Simulation summary

formula	space group	system	functional	result	measured
hcp Sc	P6_3/mmc	-	RPBE	ħω_p (directional average) 3.767 eV; bare in-plane plasma frequency ωp,ab 3.066 eV; ωp ∥ c 4.874 eV; direction-averaged ρλ 9.036 10⁻¹⁶ Ω m²; in-plane ρλ product 14.34 10⁻¹⁶ Ω m²; ρ × λ parallel to the c axis 5.193 10⁻¹⁶ Ω m²	-
rhombohedral ordered HgSe0.5Te0.5	R3m	-	DFT (PBEsol)	G_VRH 13.79 GPa; VRH Young's modulus 37.60 GPa; single-crystal elastic constant C11 68.59 GPa; single-crystal elastic constant C12 36.03 GPa; single-crystal elastic constant C13 31.92 GPa; single-crystal elastic constant C33 74.87 GPa	-
ZnSiN2	P3m1	+1% uniaxial strain along [0001]	GW (G0W0 from PBE)	calculated direct band gap 1.690 eV	-
CdI2	-	free-standing 2D crystal	WC	calculated direct band gap 2.615 eV	-
anatase-type ZrO2	I41/amd	-	PBE+SOC	calculated bandgap 3.96 eV	ZrO2 (P21/c): band gap 5.5 eV
hexagonal Ca2SbH	P-6m2	at a pressure of 6 GPa	HSE06@PBE	calculated bandgap 2.10 eV	-
trigonal MgPb2SeTe2	P3m1	at a pressure of 3 GPa	PET-OMAD-S (machine-learned potential)	single-crystal elastic constant C44 44.08 GPa; νH 0.307; polycrystalline longitudinal elastic wave velocity vl 3.464 km s⁻¹; S-wave velocity of the polycrystalline material 1.826 km s⁻¹; Debye temperature ΘD from the average sound velocity 201.7 K	-
rocksalt LiCl	-	+0.8% axial strain in the [001] direction	DFT (PBEsol)	theoretical density 2.163 g/cm3; avg. NN distance rNN 2.526 Å; shortest Cl–neighbor distance in the first coordination shell 2.526 Å; longest Cl bond length in the first coordination shell 2.551 Å; average lateral strain -0.193 %	unstrained LiCl (Fm-3m): density 2.07 g/cm³ (theoretical density)
MoTaSe4	-	free-standing 2D crystal, uniaxial strain εyy = +3%, y in-plane and ⊥ shortest lattice vector	DFT (PBEsol)	electronic DOS in a window of about ±0.2 eV centered on the Fermi energy 0.547 states/eV per atom	-
monoclinic NiPtGeSi	P2_1/m	under biaxial strain of -1.5% in the (100) plane	DFT (PBE)	unit-cell parameter a 5.579 Å; unit-cell edge length b 3.498 Å; lattice constant c 5.905 Å; theoretical density 10.21 g/cm3; avg. NN distance rNN 2.355 Å; shortest Si–neighbor distance in the first coordination shell 2.280 Å	-
HgZnTe2	P63mc	-	HSE06 hybrid DFT	calculated bandgap 0.50 eV	-
trigonal BiInAuNi2	P3m1	-	SevenNet-0 (machine-learned potential)	volume per atom 18.9 Å³ per atom	-